Calculated properties

Task: estimate the SevenNet-0 (machine-learned potential) result for CaLa2S4 (I-42d) (+2% biaxial strain in the (001) plane).
Answer: E_strain 6.380 meV/atom and average of the two in-plane principal stresses (tension taken as positive) 2.086 GPa

Q: What does r2SCAN meta-GGA give for tetragonal LiCu3 (I4/mmm)?
A: The E_form is -0.01 eV atom⁻¹.

Q: What does PBE0@PBE give for tetragonal ordered Ge0.5Si0.5O2 (I-4) (ε_biax = +1.2% in the (110) plane)?
A: The calculated lowest direct band-gap energy E_dir is 7.557 eV.

Task: estimate the DFT-LDA result for trigonal ZrSiC2 (P3m1) (remark: doubtful).
Answer: m_e* 0.51 m0

Task: estimate the GGA-PBE result for trigonal LaMn2SbBi (P3m1).
Answer: near-Fermi-level density of states (DOS, window half-width ≈ 0.2 eV) 0.594 states/eV per atom, DOS spin polarization near E_F 6.87 % and largest atomic spin magnetic moment 3.486 Bohr magnetons

Task: estimate the GGA-PBE result for monoclinic ZrMoS5 (Pm) (pressure: 4 GPa).
Answer: density 3.835 g/cm3, mean distance to the closest neighbouring atom 2.335 Å, shortest Mo nearest-neighbour distance 2.178 Å, longest center-to-vertex distance in the Mo coordination polyhedron 2.659 Å and volumetric strain -11.78 %

Q: What does GGA-PBE give for Ba2ZrSnO6 (P4/mmm) (at 10 GPa)?
A: The unit-cell parameter a is 4.138 Å, the c lattice constant is 8.212 Å, the density is 6.857 g/cm3, the mean distance to the closest neighbouring atom is 2.225 Å and the average Sn-site bond length (6 nearest neighbors) is 2.058 Å.

Q: What does r2SCAN+rVV10 give for NaScTi2O6 (P4/mmm)?
A: The hole conductivity effective mass (directional harmonic mean) is 1.167 m0.

Task: estimate the GGA-PBEsol result for ReO3-type aluminum fluoride (uniaxially strained by +1.5% along [001]).
Answer: E_strain 1.942 meV/atom and uniaxial tensile stress (negative in compression) 4.241 GPa

Task: estimate the GGA-PBEsol result for orthorhombic Co2PtPd (Pmmm) ((001) in-plane biaxial strain of +1.5%, no out-of-plane cell relaxation).
Answer: near-Fermi-level density of states (DOS, window half-width ≈ 0.2 eV) 1.204 states/eV per atom, avg. Fermi velocity v_F 3.019 10⁵ m/s, DOS spin polarization near E_F -69.24 %, largest atomic spin magnetic moment 1.879 Bohr magnetons and average of the two in-plane principal stresses (tension taken as positive) 7.461 GPa

Q: What does GGA-PBEsol give for cubic W3GaN (Pm-3m) (using the Cr3GaN cell parameters)?
A: The near-Fermi-level density of states (DOS, window half-width ≈ 0.2 eV) is 0.359 states/eV per atom.

Task: estimate the GGA-PBEsol result for Nd2CuO4 (I4/mmm) (+4.5% uniaxial strain along [100]).
Answer: mean atomic volume 13.0 Å^3/atom
In experiments on unstrained Nd2CuO4 (I4/mmm), the volume is 13.45 Å³/atom (20 K, diffraction).

Task: estimate the GGA-PBEsol result for tetragonal Ba2CaHf3O9 (P4/mmm).
Answer: calculated energy band gap 3.49 eV

Task: estimate the r2SCAN meta-GGA result for CdMgSSe (Pmm2).
Answer: bulk modulus B_0 55 GPa

Q: What does HSE06@PBE give for NaZnHCl2 (Pmmm)?
A: The calculated energy band gap is 3.53 eV.

Task: estimate the RPBE result for cubic HfFe2 (Fd-3m).
Answer: magnetic moment 1.05 μB/atom
In the lab, it shows a saturation moment per atom of 0.973 μB (MgCu2 type).

Q: What does PET-OMAD-S+D3(BJ) (machine-learned potential) give for monoclinic InGa7Se4S4 (Cm)?
A: The mean atomic volume is 22.2 Å^3/atom.

Q: What does SevenNet-0 (machine-learned potential) give for trigonal Ag2Co7Sn2Bi (P3m1)?
A: The lowest Γ-point phonon frequency excluding acoustic modes (imaginary reported as negative) is 30.43 cm^-1.

Q: What does PET-MAD-S 1.6 (machine-learned potential) give for rhombohedral TiVSi2 (R-3m)?
A: The shear modulus (VRH average) is 59.65 GPa, the E_Hill is 154.7 GPa, the elastic stiffness coefficient c11 is 202.9 GPa, the elastic stiffness coefficient c12 is 68.26 GPa, the elastic stiffness coefficient c13 is 106.0 GPa and the elastic stiffness coefficient c33 is 173.4 GPa.

Task: estimate the PBE+D3(BJ) result for 1T-VS2 (P-3m1) (on the lattice of PtS2) (remark: without LO-TO splitting).
Answer: maximum zone-center phonon frequency (no LO-TO splitting) 322 cm^-1
When unstrained VS2 (P-3m1) is measured, the highest zone-centre phonon is 390 cm⁻¹ (powder, 5 K, far-infrared absorption in a CsI pellet).

Task: estimate the PW91 result for tetragonal hafnium oxide (HfO2) (P42/nmc).
Answer: calculated lowest direct band-gap energy E_dir 4.661 eV
In experiments on HfO2 (phase not stated), the smallest direct gap is 5.9 eV.

Task: estimate the GGA-PBEsol result for InScO3 (P3m1).
Answer: calculated energy band gap 2.15 eV

Q: What does r2SCAN meta-GGA give for trigonal Mg3O2Se (P-3m1)?
A: The density is 4.027 g/cm3, the mean distance to the closest neighbouring atom is 2.283 Å, the unit-cell parameter a is 3.285 Å, the c lattice constant is 8.115 Å and the average Mg-site bond length (6 nearest neighbors) is 2.338 Å.

Q: What does GGA-PBE give for tetragonal Sr2ZrRuO6 (I4/m) (uniaxially strained by +0.5% along [100])?
A: The magnetic moment is 0.20 μB/atom.